{"formula": "monoclinic ZrTiSi2", "sg": "P21/m", "case": "-0.8% (001) biaxial strain", "xc": "MACE-MPA-0 (machine-learned potential)", "volume per atom [Å³/atom]": 16.2}
{"formula": "tetragonal Sr2NbRuO6", "sg": "I4/m", "xc": "r2SCAN", "volume per atom [Å³/atom]": 12.6}
{"formula": "trigonal ReSSe", "sg": "P-3m1", "case": "-2% (0001) biaxial strain", "xc": "PBE+D3(BJ)", "volume per atom [Å³/atom]": 17.6}
{"formula": "Au2P3", "sg": "C2/m", "case": "-0.8% uniaxial strain along [010]", "xc": "vdW-DF-cx", "volume per atom [Å³/atom]": 18.9, "measured": "unstrained Au2P3 (C2/m): volume 18.77 Å³/atom (diffraction)"}
{"formula": "orthorhombic Mg3PAs", "sg": "Cmme", "case": "ε_[001] = +1.2%, uniaxial", "xc": "PET-OMAD-S+D3(BJ) (machine-learned potential)", "volume per atom [Å³/atom]": 21.6}
{"formula": "rhombohedral CoNiSi4", "sg": "R-3m", "case": "-2% (10-10) biaxial strain", "xc": "CHGNet 0.3.0 (machine-learned potential)", "volume per atom [Å³/atom]": 12.9}
{"formula": "TiCu", "sg": "R-3m", "xc": "PET-OMat-S (machine-learned potential)", "volume per atom [Å³/atom]": 14.4, "measured": "TiCu (P4/mmm): volume 14.08 Å³/atom (diffraction)"}
{"formula": "trigonal InBP2", "sg": "P3m1", "xc": "PBEsol", "volume per atom [Å³/atom]": 17.7}